DFT results

## CoNiB2 in Amm2, orthorhombic, 4 GPa
HSE06 results
mean density of states in a window of roughly ±0.2 eV centred on EF: 0.316 states/eV per atom
average band velocity magnitude at EF: 5.198 10⁵ m/s

## layered LiCoO2 in R-3m, rhombohedral, +1.2% [1-100] uniaxial strain
PBEsol results
volume: 7.9 Å³/atom
measured: unstrained LiCoO2 (R-3m): volume = 8.04 Å³/atom (298 K, diffraction)

## BaSrO4 in Cmmm, orthorhombic, +1% (100) biaxial strain
LDA results
E_strained − E_unstrained: 1.763 meV/atom
mean biaxial stress (tension positive): 1.907 GPa

## PtNi5Sn2 in I4/mmm, tetragonal
LDA results
remark: doubtful: the average over energy may be far from the value at the Fermi level itself, and can even change the other way
mean density of states in a window of roughly ±0.2 eV centred on EF: 0.529 states/eV per atom